DFT results

formula & symmetry & system & method & remark & result & experiment \\
\hline
tetragonal BaFe2As2 & I4/mmm & - & PBEsol & - & electronic DOS in a window of about ±0.2 eV centered on the Fermi energy 0.693 states/eV per atom & - \\
monoclinic SiGe & Cm & +0.8% isotropic strain within the (010) plane & Tersoff (force field) & - & mean atomic volume 22 A^3/atom & - \\
NbOBrI & - & 2D sheet & HSE06@PBE & - & CBM depth below vacuum 3.8 eV & - \\
orthorhombic HfZrSi$_2$O$_8$ & Immm & - & RPBE & - & hole conductivity effective mass (directional harmonic mean) 1.779 m0 & - \\
SnSe & Cmcm & - & rVV10 & - & lattice constant a 4.324 angstrom; b-axis length 12.00 angstrom; cell length c 4.348 angstrom; mass density 5.819 g/cm3; avg. NN distance r$_{NN}$ 2.766 angstrom; minimum first-shell distance around Se 2.766 angstrom & SnSe (Pnma): density 6.13 g/cm³ \\
orthorhombic NbWMo$_3$ & Fmm2 & - & MACE-MPA-0 (machine-learned potential) & - & G$_{VRH}$ 107.3 GPa; E$_{Hill}$ 287.9 GPa; VRH Poisson's ratio 0.341; v$_L$ (polycrystal) 6.204 km s⁻¹; polycrystalline shear wave velocity 3.045 km s⁻¹; Debye temperature Θ$_D$ from the average sound velocity 402.4 K & - \\
rhombohedral Sc$_8$AlInN$_{10}$ & R$\bar{3}$m & - & LDA & doubtful: it includes the strain energy of another functional's geometry & heat of formation -2.0 eV per atom & - \\
orthorhombic NiZn$_2$Te$_3$ & Imm2 & - & PBE & - & mean atomic volume 27 A^3/atom & - \\
orthorhombic TaSbO$_5$ & Cmmm & - & PBEsol & - & mean atomic volume 19 A^3/atom & - \\
Sr₂RuSnO₆ & P4/mmm & - & PBEsol & - & mean atomic volume 13 A^3/atom & - \\
trigonal hafnium diselenide (HfSe$_2$) & P$\bar{3}$m1 & at a pressure of 2 GPa & PBE+D3(BJ) & - & lattice constant a 3.677 angstrom; cell length c 5.911 angstrom; mass density 8.073 g/cm3; avg. NN distance r$_{NN}$ 2.655 angstrom; average Hf-site bond length (6 nearest neighbors) 2.655 angstrom & HfSe2 (CdI2 type, P-3m1) at ambient pressure: a = 3.741 Å; HfSe2 (P-3m1) at ambient pressure: density 7.46 g/cm³ \\
tetragonal barium triselenide (BaSe$_3$) & P$\bar{4}$2$_1$m & - & LDA & - & theoretical minimum direct band gap 0.962 eV & smallest direct gap 1.7 eV (powder, optical absorption edge) \\
hexagonal Na$_2$OsO$_4$ & P$\bar{6}$2m & -3.6% isotropic strain within the (0001) plane & PBE & - & perpendicular strain ε$_⊥$ along the (0001) normal 1.255 % & - \\
monoclinic HfZrTi$_2$Si$_8$ & Cm & at a pressure of 6 GPa & PBE & - & theoretical energy gap 0.0 eV & - \\
Co & Fm-3m & +1.5% uniaxial strain along [111], other dimensions held & PBE & - & theoretical energy gap 0.0 eV & unstrained Co (A1, Fm-3m): band gap 0 eV (metallic, no gap) \\
8H-ZnS & P63mc & - & LDA & - & theoretical minimum direct band gap 1.880 eV & band gap 3.83 eV (8H) \\
Ga$_2$SeS & - & 2D sheet, ε$_{biax}$ = +1.5% in plane & PBEsol & doubtful & CBM depth below vacuum 3.9 eV & - \\
tetragonal SrCaGaTaO$_6$ & I$\bar{4}$ & - & HSE06@PBE & - & theoretical energy gap 6.1 eV & - \\
tetragonal K$_2$TaNbO$_6$ & P4/mmm & - & LAK & - & total energy with respect to the Amm2 structure 7.41 meV atom⁻¹ & - \\
gallium(III) phosphide (GaP) & - & - & B3PW91 & doubtful: the step to a band edge, which was taken from another method's bands, may not hold here & theoretical energy gap 2.7 eV & band gap 2.25 eV (zincblende, indirect) \\
rhombohedral Cu$_3$TeS$_3$Cl & R3m & under biaxial strain of +3% in the (0001) plane, other dimensions fixed & PBEsol & - & CBM effective mass 0.33 m0 & - \\
orthorhombic SnSiO$_4$ & Cmmm & - & WC & - & theoretical energy gap 2.1 eV & - \\
rhombohedral InGaCuO$_4$ & R3m & ε_[11$\bar{2}$0] = +0.75%, uniaxial & PBE & - & electronic DOS in a window of about ±0.2 eV centered on the Fermi energy 0.290 states/eV per atom; spin polarization around the Fermi energy -89.08 %; maximum local spin moment 0.617 μB; ΔE vs. the undeformed cell 0.124 meV atom⁻¹; uniaxial tensile stress (negative in compression) 0.607 GPa & - \\
LaYAlGaO6 & R3 & - & PBE & - & lattice constant a 5.457 angstrom; cell length c 13.22 angstrom; mass density 6.143 g/cm3; avg. NN distance r$_{NN}$ 2.011 angstrom; minimum first-shell distance around La 2.385 angstrom; longest La–neighbour distance in the first coordination sphere 2.385 angstrom & - \\